Computed values

We ran G0W0 from r2SCAN on ordered CdTe0.75S0.25 in R3m and found that its onset energy of fast electron-initiated impact ionization (G0W0) is 6.93 eV, its calculated G0W0 band gap used for the impact ionization rates is 1.29 eV, its G0W0 onset energy for rapid impact ionization by hot holes is 7.8 eV and its G0W0 electron lifetime at 15 eV above the CBM is 0.60 fs. When Sr2OI2 in Ibam is calculated with G0W0 from r2SCAN, the onset energy of fast electron-initiated impact ionization (G0W0) is 8.97 eV, the calculated G0W0 band gap used for the impact ionization rates is 5.26 eV, the G0W0 onset energy for rapid impact ionization by hot holes is 11.6 eV and the G0W0 electron lifetime at 15 eV above the CBM is 0.75 fs. When BaSrNBr in R-3m is calculated with G0W0 from r2SCAN, the onset energy of fast electron-initiated impact ionization (G0W0) is 5.34 eV, the calculated G0W0 band gap used for the impact ionization rates is 2.70 eV, the G0W0 onset energy for rapid impact ionization by hot holes is 10.6 eV and the G0W0 electron lifetime at 15 eV above the CBM is 0.63 fs. When Y2SiI2 in R-3m is calculated with G0W0 from r2SCAN, the onset energy of fast electron-initiated impact ionization (G0W0) is 3.58 eV, the calculated G0W0 band gap used for the impact ionization rates is 0.66 eV, the G0W0 onset energy for rapid impact ionization by hot holes is 3.8 eV and the G0W0 electron lifetime at 15 eV above the CBM is 0.46 fs. When YVO4 (yttrium vanadium oxide) in I41/amd is calculated with G0W0 from r2SCAN, the onset energy of fast electron-initiated impact ionization (G0W0) is 9.15 eV, the calculated G0W0 band gap used for the impact ionization rates is 5.21 eV, the G0W0 onset energy for rapid impact ionization by hot holes is 16.4 eV and the G0W0 electron lifetime at 15 eV above the CBM is 1.35 fs. Experiment gives it a band gap of 3.8 eV (zircon, single crystal, optical absorption and reflectance). We ran G0W0 from r2SCAN on SbAs3Te6 in P21/m and found that its onset energy of fast electron-initiated impact ionization (G0W0) is 2.93 eV, its calculated G0W0 band gap used for the impact ionization rates is 0.66 eV, its G0W0 onset energy for rapid impact ionization by hot holes is 2.7 eV and its G0W0 electron lifetime at 15 eV above the CBM is 0.44 fs. We ran G0W0 from r2SCAN on BaSCl in Immm and found that its onset energy of fast electron-initiated impact ionization (G0W0) is 9.58 eV, its calculated G0W0 band gap used for the impact ionization rates is 4.67 eV, its G0W0 onset energy for rapid impact ionization by hot holes is 9.9 eV and its G0W0 electron lifetime at 15 eV above the CBM is 1.06 fs. When ScSeS in C2/m is calculated with G0W0 from r2SCAN, the onset energy of fast electron-initiated impact ionization (G0W0) is 4.66 eV, the calculated G0W0 band gap used for the impact ionization rates is 2.03 eV, the G0W0 onset energy for rapid impact ionization by hot holes is 4.3 eV and the G0W0 electron lifetime at 15 eV above the CBM is 0.43 fs. We ran G0W0 from r2SCAN on HgSH in P21/c and found that its onset energy of fast electron-initiated impact ionization (G0W0) is 4.93 eV, its calculated G0W0 band gap used for the impact ionization rates is 2.86 eV, its G0W0 onset energy for rapid impact ionization by hot holes is 7.9 eV and its G0W0 electron lifetime at 15 eV above the CBM is 0.58 fs. When K2MgSiTe4 in I-42m is calculated with G0W0 from r2SCAN, the onset energy of fast electron-initiated impact ionization (G0W0) is 7.7 eV, the calculated G0W0 band gap used for the impact ionization rates is 2.82 eV, the G0W0 onset energy for rapid impact ionization by hot holes is 6.2 eV and the G0W0 electron lifetime at 15 eV above the CBM is 0.60 fs. When beta-HfMo2O8 is calculated with G0W0 from r2SCAN, the onset energy of fast electron-initiated impact ionization (G0W0) is 8.71 eV, the calculated G0W0 band gap used for the impact ionization rates is 4.84 eV, the G0W0 onset energy for rapid impact ionization by hot holes is 17.0 eV and the G0W0 electron lifetime at 15 eV above the CBM is 1.32 fs. When CuAu-ordered In0.5Al0.5As in P-4m2 is calculated with G0W0 from r2SCAN, the onset energy of fast electron-initiated impact ionization (G0W0) is 5.66 eV, the calculated G0W0 band gap used for the impact ionization rates is 1.65 eV, the G0W0 onset energy for rapid impact ionization by hot holes is 4.7 eV and the G0W0 electron lifetime at 15 eV above the CBM is 0.49 fs.